{"compound": "wurtzite CdSe", "space_group": "P6₃mc", "system": "ε_[11̄00] = +1%, uniaxial", "method": "PBEsol on HSE06 bands+SOC", "direction-averaged μ_e at 300 K [cm2/V·s]": 725.8, "longitudinal electron mobility (parallel to stress, 300 K) [cm2/V·s]": 734.1, "average electron mobility perpendicular to the stress at 300 K [cm2/V·s]": 721.7, "isotropically averaged hole mobility (T = 300 K) [cm2/V·s]": 40.49, "μ_h along the stress axis at 300 K [cm2/V·s]": 33.27, "average hole mobility perpendicular to the stress at 300 K [cm2/V·s]": 44.10, "measured": "unstrained CdSe (P63mc): electron mobility = 650 cm²/(V s) (298 K), hole mobility = 50 cm²/(V s) (300 K)"}
{"compound": "Na₃Bi₂SbTe₆", "space_group": "C2/m", "method": "PET-MAD-S 1.6 (machine-learned potential)", "bulk modulus [GPa]": 29}
{"compound": "Cs3RbCu2P2", "space_group": "Pm", "system": "-2.4% biaxial strain in the (100) plane", "method": "DFT-PBEsol", "strain energy per atom [meV/atom]": 1.812, "half-trace of the in-plane stress tensor (compression negative) [GPa]": -0.382}
{"compound": "CsRbLi₂SnSe₄", "space_group": "P2", "method": "DFT-r2SCAN", "heat of formation [eV/atom]": -1.20}
{"compound": "TiRhCuGa", "space_group": "F4̄3m", "system": "-1.2% (111) biaxial strain", "method": "DFT-HSE06", "N(E) within ~0.2 eV of E_F [states/eV per atom]": 0.603, "Fermi-surface average of v_F [10⁵ m/s]": 3.826, "strain energy per atom [meV/atom]": 3.478, "half-trace of the in-plane stress tensor (compression negative) [GPa]": -3.670}
{"compound": "La2Ru3Pt", "space_group": "R-3m", "method": "DFT-HSE06", "calculated E_g [eV]": 0.00}
{"compound": "MgGa2Se2STe", "space_group": "P1", "method": "DFT-r2SCAN", "electron effective mass m* [m_0]": 0.23}
{"compound": "L12 Pt₃Al", "system": "ε_[111] = -1.5%, uniaxial", "method": "MEAM (force field)", "cell volume per atom [Å³/atom]": 14.4}
{"compound": "Fr₂PI₅", "space_group": "I4mm", "method": "DFT-PBEsol", "average high-frequency dielectric constant": 4.581, "long-wavelength refractive index n_∞ averaged over polarisation directions": 2.140}
{"compound": "Ba2PdPtH8", "space_group": "C2/m", "method": "BLYP", "heat of formation [eV/atom]": -0.51}
{"compound": "Cd2La2CuAgP4", "space_group": "Cm", "method": "MACE-MPA-0 (machine-learned potential)", "polycrystalline shear modulus in the Voigt-Reuss-Hill approximation [GPa]": 35.60, "aggregate Young's modulus Y (VRH) [GPa]": 92.36, "ν_VRH": 0.297, "aggregate compressional wave velocity V_P [km/s]": 4.547, "v_t (polycrystal) [km/s]": 2.443, "Debye temperature derived from elastic moduli [K]": 288.9}
{"compound": "LiK₂AgO₂", "space_group": "I4/mmm", "method": "DFT-r2SCAN", "heat of formation [eV/atom]": -1.19}
{"compound": "Pd₂Cd₅Cu", "space_group": "Cmmm", "system": "cell parameters taken from Pd₂Cd₅Au", "method": "DFT-r2SCAN", "calculated E_g [eV]": 0.00}
{"compound": "TiSi₂C₃", "space_group": "P3m1", "system": "ε_[0001] = -2%, uniaxial", "method": "DFT-PBEsol", "strain energy per atom [meV/atom]": 5.605, "σ (uniaxial, tension positive) [GPa]": -7.884}
{"compound": "Mg3AuCu2", "space_group": "P-3m1", "method": "PET-OMat-S (machine-learned potential)", "bulk modulus [GPa]": 70}
{"compound": "Ba₂Cu₃S₅", "space_group": "Cmmm", "method": "DFT-HSE06", "heat of formation [eV/atom]": -0.97}
{"compound": "NaInTiF₆", "space_group": "P312", "method": "HISS", "cell volume per atom [Å³/atom]": 17.9}
{"compound": "Ru5Si", "space_group": "P2/m", "method": "LAK", "N(E) within ~0.4 eV of E_F [states/eV per atom]": 0.988}
{"compound": "GaZrCN", "space_group": "R3m", "method": "RPA@r2SCAN", "heat of formation [eV/atom]": -0.43}
{"compound": "As₄O₂SeS₃", "space_group": "P1", "method": "rVV10", "electron effective mass m* [m_0]": 0.34}
{"compound": "SrPb₅Te₆", "space_group": "C2/m", "method": "PET-OMat-S (machine-learned potential)", "cell volume per atom [Å³/atom]": 36.0}
{"compound": "ScHfTi₂Sb₂", "space_group": "I4mm", "method": "DFT-PBEsol", "N(E) within ~0.4 eV of E_F [states/eV per atom]": 0.813}
{"compound": "NaLaHf₂O₆", "space_group": "R3", "method": "rev-vdW-DF2", "remark": "doubtful", "orientationally averaged effective hole mass (harmonic average) [m_0]": 3.193}
{"compound": "Zn₈SeTe₇", "space_group": "P3m1", "system": "-2% (101̄0) biaxial strain", "method": "DFT-HSE06", "cell volume per atom [Å³/atom]": 27.6}
{"compound": "Zn₇S₆Se", "space_group": "R3m", "method": "DFT-r2SCAN", "orientationally averaged effective hole mass (harmonic average) [m_0]": 0.461}
{"compound": "NbN", "space_group": "I4₁md", "system": "-2.4% (001) biaxial strain", "method": "PBEsol+DMFT", "maximum PM-phase persistent d-shell moment [μB]": 0.053, "largest instantaneous d-shell magnetic moment [μB]": 1.569}
{"compound": "alpha-cristobalite GeO₂", "system": "+3% (110) biaxial strain", "method": "DFT-r2SCAN", "ε_s": 5.2, "measured": "unstrained GeO2 (P42/mnm): static permittivity = 14.5 (single crystal, in the basal plane, infrared reflectance)"}
{"compound": "MgCu₂GeTe₂Se₂", "space_group": "Fmm2", "method": "DFT (LDA)", "heat of formation [eV/atom]": -0.33}
{"compound": "SrAl2O4", "space_group": "Pnma", "system": "at 5 GPa", "method": "DD-r2SCANH", "calculated minimum direct band gap [eV]": 7.838, "measured": "SrAl2O4 (P21) at ambient pressure: band gap = 6.5 eV"}
{"compound": "GaB₃N₃As", "space_group": "R3m", "method": "DFT-PBEsol", "cell volume per atom [Å³/atom]": 9.1}
{"compound": "Rb4SeS5", "space_group": "Cm", "method": "PET-MAD-S 1.6 (machine-learned potential)", "heat of formation [eV/atom]": -0.99}
{"compound": "YScCu₂O₂Te₂", "space_group": "P4mm", "method": "r2SCAN+D3(BJ)-ATM", "lowest q = 0 optical phonon frequency ν_opt (minus sign if imaginary) [cm⁻¹]": 51.46, "average high-frequency dielectric constant": 9.276, "long-wavelength refractive index n_∞ averaged over polarisation directions": 3.046}